First-principles data

Formula & Space group & System & Theory & Result & measured \\
\hline
CuAlSTe & Cc & Bi substituting for Te, 1 in 8 & DFT-HSE06 & computed width of the largest electronic gap close to E$_F$ 1.199 eV; computed occupied-unoccupied gap 0.838 eV; net μ$_{spin}$ per cell 1 μ_B; maximum site-projected spin moment 0.241 μ_B & - \\
MgBrAt & C2/m & - & PET-MAD-S 1.6+D3(BJ) (machine-learned potential) & formation energy from the elements -1.48 eV/atom & - \\
Mo5RuIrAl & Pmm2 & - & r2SCAN+SOC & electronic density of states near the Fermi level (within about 0.4 eV) 0.589 states/eV per atom & - \\
ordered Zr$_{0.5}$Ti$_{0.5}$Zn$_2$ & F$\bar{4}$3m & point defect In$_{Zn}$, 1 out of 16 & DFT (LDA) & electronic density of states near the Fermi level (within about 0.4 eV) 0.913 states/eV per atom; DOS spin polarization near E$_F$ -7.96 %; net μ$_{spin}$ per cell 5.755 μ_B; maximum site-projected spin moment 0.899 μ_B & - \\
NpO2 & Fm-3m & - & HSEsol & computed bandgap energy 2.37 eV & NpO2 (Fm-3m): optical gap = 2.85 eV (give or take 0.1, at room temperature, by optical absorption, on an epitaxial film) \\
FrCdCl$_3$ & Pm$\bar{3}$m & point defect In$_{Cd}$, 1 out of 8 & DFT-PBEsol & substitutional energy 0.33 eV & - \\
Cd2HgTe3 & Pmn21 & (100) surface, 6.9 Å film & HISS & computed bandgap energy 2.18 eV & - \\
MoAl$_5$ & P6$_3$22 & point defect Li$_{Al}$ (site 2 of 3), 10% Li-doped & r2SCAN+D3(BJ) & electronic density of states near the Fermi level (within about 0.4 eV) 0.472 states/eV per atom & - \\